Computed values

Calculations on Ga2AlSbAs2 (Cm, No. 8) with PBEsol yield a volume of 25 Å³/atom.
With PBEsol, we obtain for ordered Hg0.5Zn0.5Se (P3m1, No. 156) a volume of 26 Å³/atom.
Calculations on ordered Al0.75Ga0.25As (P-43m, No. 215) with PBEsol (remark: doubtful) yield a volume of 23 Å³/atom.
With PET-OMat-S (machine-learned potential), we obtain for ordered NaCl0.8Br0.2 (R-3m, No. 166) a volume of 24 Å³/atom.
With SevenNet-0 (machine-learned potential), we obtain for L12 Co3Pt a volume of 12 Å³/atom.
As measured, PdSi (Pnma) has a volume of 14.51 Å³/atom (diffraction). With PBEsol, we obtain for orthorhombic palladium monosilicide a volume of 15 Å³/atom.
Calculations on BiSbSeSTe (P2/m, No. 10) with PET-MAD-S 1.6+D3(BJ) (machine-learned potential) yield a volume of 29 Å³/atom.
With PBEsol, we obtain for TiTaGe2Si2 (C2) a volume of 15 Å³/atom.
In the lab, GaAs (F-43m) shows a volume of 22.59 Å³/atom (diffraction). With SevenNet-l3i5 (machine-learned potential), we obtain for wurtzite gallium arsenide (P63mc, No. 186) a volume of 24 Å³/atom.
Calculations on AgCuBr2 (R3m, No. 160) with PET-MAD-S 1.6 (machine-learned potential) yield a volume of 26 Å³/atom.
With PBE+D3(BJ), we obtain for ordered WS0.5Se1.5 (Pmc21, No. 26) a volume of 19 Å³/atom.
Measurements on BaTiO3 (Pm-3m) find a volume of 12.87 Å³/atom (diffraction). With rigid-ion Morse (force field), we obtain for cubic barium titanate (Pm-3m, No. 221) a volume of 13 Å³/atom.